Computed values

In the lab, W (Im-3m) shows a shear modulus of 153 GPa (bcc), a Young's modulus of 411 GPa (fiber), a C11 of 533 GPa (bcc), a C12 of 198 GPa (cubic, single crystal, 293 K) and a C44 of 160.8 GPa (bcc, 298 K). W (space group Im-3m) was studied in DFT-PBE, where its average Fermi velocity equals 7.934 10⁵ m/s, its modulus of rigidity (Hill average) equals 148.3 GPa, its Hill Young's modulus EH equals 382.8 GPa, its elastic modulus C11 equals 515.6 GPa, its elastic modulus C12 equals 199.3 GPa and its elastic modulus C44 equals 142.1 GPa.

Experimentally, KBr (Fm-3m) at ambient pressure has a volume of 35.69 Å³/atom (diffraction). rock-salt potassium bromide (space group Fm-3m) (at a pressure of 4 GPa) was studied in PBE+D3(BJ), where its atomic volume equals 29.9 A^3/atom.

tetragonal Sn2CuAgNi4 (space group P4/mmm) (under uniaxial strain of -1% in the [100] direction) was studied in DFT-PBE, where its atomic volume equals 14.5 A^3/atom.

Within DFT-PBE, monoclinic Ni5PtMn6 (space group P2/m) ((010) biaxial strain, ε = -3.6%) is found to have a unit-cell edge length a of 6.557 Å, a length of lattice vector b of 3.096 Å, a cell length c of 8.162 Å, a theoretical density of 8.810 g/cc, an avg. NN distance rNN of 2.527 Å and a min. Pt–1NN distance of 2.627 Å.

orthorhombic CoRhMoAl (space group Pmmm) (at a pressure of 7.5 GPa) was studied in DFT-PBE, where its atomic volume equals 13.2 A^3/atom.

tetragonal ordered In0.5Ga1.5BP3 (space group P-4m2) was studied in DFT-PBEsol, where its theoretical density equals 4.156 g/cc, its avg. NN distance rNN equals 2.211 Å, its unit-cell edge length a equals 3.627 Å, its cell length c equals 16.14 Å and its mean bond length between the B site and its 4 nearest neighbours equals 2.096 Å.

Within PBE+D3(BJ), trigonal SnVS3Se (space group P3m1) is found to have a unit-cell edge length a of 3.502 Å, a cell length c of 11.68 Å, a theoretical density of 4.617 g/cc, an avg. NN distance rNN of 2.488 Å, a min. Se–1NN distance of 2.548 Å and a longest center-to-vertex distance in the Se coordination polyhedron of 2.548 Å.

orthorhombic Bi2Al2Cd (space group Cmmm) was studied in vdW-DF2, where its near-Fermi-level density of states (DOS, window half-width ≈ 0.2 eV) equals 0.504 states/eV per atom.

Within DFT-PBEsol, rutile stannic oxide ((001) biaxial strain, ε = +1%) is found to have an energy difference ΔE with respect to the unstrained lattice of 1.896 meV atom⁻¹ and a mean biaxial stress (tension positive) of 2.782 GPa.

orthorhombic ordered Mg0.25Cd0.5Hg0.25Se (space group Pmm2) (+3% [010] uniaxial strain, lateral dimensions fixed) was studied in DFT-PBE, where its avg. NN distance rNN equals 2.672 Å, its min. Hg–1NN distance equals 2.721 Å and its longest center-to-vertex distance in the Hg coordination polyhedron equals 2.748 Å.

cubic GaTh (space group Pm-3m) was studied in DFT-PBEsol, where its formation energy per atom equals -0.37 eV per atom.

monoclinic VW3S4Te4 (space group Pm) was studied in r2SCAN+D3(BJ), where its atomic volume equals 22.0 A^3/atom.

Within DFT-PBE, monoclinic ZnHg2Te3 (space group C2) ((100) biaxial strain, ε = +1%) is found to have an atomic volume of 32.3 A^3/atom.

Within DFT (LDA), monoclinic ordered MoS0.25Se1.5Te0.25 (space group Pm) (under uniaxial strain of +3% in the [010] direction) is found to have an energy difference ΔE with respect to the unstrained lattice of 9.141 meV atom⁻¹ and a tension-positive uniaxial stress of 4.763 GPa.

orthorhombic WGdB4 (space group Pbam) was studied in PBE+U, where its net magnetization equals 1.17 Bohr magnetons per atom.

tetragonal Al5Cu2NiCo2 (space group P4mm) ((001) biaxial strain, ε = +1.5%) was studied in DFT (LDA), where its net magnetization equals 0.01 Bohr magnetons per atom.

Measurements on unstrained PdCo (alloy, Fm-3m) find a saturation moment per atom of 1.165 μB (magnetic induction). trigonal PdCo (space group P3m1) (under uniaxial strain of +2.4% in the [0001] direction) was studied in DFT-PBE, where its net magnetization equals 1.09 Bohr magnetons per atom.

tetragonal Mn2Pt7Co3Fe2 (space group P4mm) was studied in DFT-PBEsol, where its theoretical density equals 15.58 g/cc, its avg. NN distance rNN equals 2.639 Å, its unit-cell edge length a equals 2.704 Å, its cell length c equals 25.73 Å and its mean bond length between the Mn site and its 12 nearest neighbours equals 2.699 Å.

Within DFT (LDA), rhombohedral Nb2TaTiN4 (space group R-3m) (remark: doubtful: it includes the strain energy of another functional's geometry) is found to have a formation energy per atom of -1.83 eV per atom.

Within rigid-ion Morse (force field), orthorhombic ordered Sn0.5Si0.5O2 (space group Pmmm) is found to have an atomic volume of 10.2 A^3/atom.

Within PBE+D4, hexagonal ordered InSe0.5S0.5 (space group P-6m2) is found to have an effective mass of electrons of 0.09 m0.

Rb2GeS3 (space group C2/m) was studied in DFT-PBE, where its unit-cell edge length a equals 13.77 Å, its length of lattice vector b equals 7.002 Å, its cell length c equals 9.881 Å, its theoretical density equals 2.914 g/cc, its avg. NN distance rNN equals 2.607 Å and its conventional unit-cell parameter β equals 125.6 deg.

Within PBE+D3(BJ), monoclinic VInP2Cl2 (space group Cm) is found to have a formation energy per atom of -0.43 eV per atom.

trigonal NbZrHfN3 (space group P3m1) was studied in DFT-PBE, where its lowest zone-center optical phonon frequency (negative if imaginary) equals 77.00 cm⁻¹.